Cu₂C₂N₂SeS (Pm) (1/1 superlattice) was studied in DFT-PBEsol, where its E_form equals 0.23 eV atom⁻¹.
Within TPSS, the lutetium tantalum niobium oxide Lu₂TaNbO₈ (P-1) (2/2 superlattice) (remark: doubtful: it includes the strain energy of another functional's geometry) is found to have an E_form of -3.24 eV atom⁻¹.
intermetallic Co₂AgAl (P4/mmm) was studied in MS0, where its average DOS within approximately ±0.4 eV of the Fermi level equals 0.582 states/eV per atom, its spin polarization near the Fermi level equals -48.05 % and its highest spin moment of any atom equals 1.422 Bohr magnetons.
Within PET-OMat-S+D3(BJ) (machine-learned potential), Y₂CSe (R3m) is found to have a bulk modulus B of 98 GPa.
A nanosheet of lead bismuth sulfide Pb₂Bi₂S₅ (two monolayers stacked with a 180° twist, sulfur above deeper-lying sulfur) was studied in DFT-HSE06 (remark: doubtful: the run may have ended in a false, metastable or unconverged electronic or spin state), where its electron affinity (EA) equals 5.20 eV.
monoclinic BaBiO3 (C2/m) was studied in SevenNet-0 (machine-learned potential), where its cell volume per atom equals 17.2 Å3/atom. Experimentally, it has a volume of 16.42 Å³/atom (diffraction).
MgCdAt4 (I-4) (1 + 1 superlattice) was studied in DFT-PBEsol, where its conduction-band effective mass equals 0.18 mₑ.
rock-salt ZnS (Fm-3m) was studied in DFT-r2SCAN (remark: doubtful: the gap is so narrow that the bands may be crossed or inverted), where its computed electronic band gap equals 0.13 eV. Measurements on ZnS (sphalerite, F-43m) find a band gap of 3.6 eV (at Γ).
the cesium manganese cadmium bromide Cs₂MnCdBr₆ (P-6m2) (2/2 superlattice) was studied in DFT-HSE06 (remark: not the ground state), where its total magnetic moment per atom equals 0.50 μB per atom.
Within DFT-r2SCAN, intermetallic LaCuAu₂ (Cmcm) is found to have a cell volume per atom of 21.6 Å3/atom.
Within DFT-r2SCAN, TaOF₂ (P4/mmm) is found to have an E_form of -2.97 eV atom⁻¹.
Within MS0, MnCu₂Ag₂ZnAl₂ (P4mm) (1/1 superlattice) is found to have a total magnetic moment per atom of 0.49 μB per atom.
Within DFT-HSE06, intermetallic CoPb₂ (I4/mcm) (remark: doubtful: it includes the strain energy of another functional's geometry) is found to have an E_form of 0.52 eV atom⁻¹.
Within DFT-r2SCAN, CsSbS₂ (R3m) is found to have an E_form of -0.76 eV atom⁻¹.
Within r2SCAN+D3(BJ), HfZrSSe₃ (Pm) is found to have a harmonic average of the effective mass of holes over crystal directions of 0.355 mₑ and a median optical transition energy of 3.638 eV.
Within DFT-PBEsol, the lithium silver antimonide Li₂AgSb (F-43m) is found to have an E_form of -0.48 eV atom⁻¹.
Within DFT-HSE06, Y4CdPdAg2 (P4/nmm) (2 + 2 superlattice) (remark: doubtful: it includes the strain energy of another functional's geometry) is found to have an E_form of -0.53 eV atom⁻¹.
the lithium cobalt iridium silicide LiCoIrSi (F-43m) (1/1 superlattice) was studied in r2SCAN+rVV10, where its cell volume per atom equals 11.0 Å3/atom.
intermetallic NbPt₃ (I4/mmm) was studied in DFT-r2SCAN, where its density equals 18.00 g cm⁻³, its average distance from each atom to its closest neighbor equals 2.788 angstrom, its unit-cell edge length a equals 3.943 angstrom, its unit-cell parameter c equals 8.046 angstrom and its average bond length from Pt to its 12 closest atoms equals 2.807 angstrom.
Within DFT-PBEsol, intermetallic IrCd₂Sn₂ (P4/nbm) (2/2 superlattice) is found to have an average DOS within approximately ±0.4 eV of the Fermi level of 0.512 states/eV per atom.
Within DFT-HSE06, MgCdGe₂P₄ (R3m) (2/2 superlattice) is found to have a computed electronic band gap of 0.00 eV.
cubic perovskite PbSnO₃ was studied in DFT-PBEsol, where its density equals 9.173 g cm⁻³, its average distance from each atom to its closest neighbor equals 2.206 angstrom, its unit-cell edge length a equals 4.075 angstrom and its average bond length from Pb to its 12 closest atoms equals 2.882 angstrom. When PbSnO3 (phase not stated) is measured, the density is 8.1 g/cm³.
Within DFT-r2SCAN, Ga₄Se₄TeS (Pmm2) (2/2 superlattice) is found to have a harmonic average of the effective mass of holes over crystal directions of 0.555 mₑ and a median optical transition energy of 5.590 eV.
the lanthanum nickel copper silicide LaNiCuSi₂ (P4/nmm) was studied in DFT-r2SCAN, where its E_form equals -0.71 eV atom⁻¹.